At the GGA-PBEsol level, Al2AsSb [P-4m2] (+1.5% biaxial strain in the (001) plane) shows a polycrystalline longitudinal elastic wave velocity v_l of 5.077 km s⁻¹, a transverse wave speed c_T in a polycrystalline solid of 2.897 km s⁻¹ and an elastic Debye temperature θ_D of 322.4 K.

According to PET-OMAD-S (machine-learned potential), fcc calcium metal [Fm-3m] (at a pressure of 1.5 GPa) has a polycrystalline longitudinal elastic wave velocity v_l of 4.376 km s⁻¹, a transverse wave speed c_T in a polycrystalline solid of 2.275 km s⁻¹ and an elastic Debye temperature θ_D of 226.3 K. Experiment gives Ca (Fm-3m) at ambient pressure a longitudinal speed of sound of 4.39 km/s. Experiment gives Ca (fcc (A1), Fm-3m) at ambient pressure a transverse speed of sound of 2.21 km/s (348 K). Experiment gives Ca (fcc, Fm-3m) at ambient pressure a Debye temperature of 230 K (298 K, calorimetric).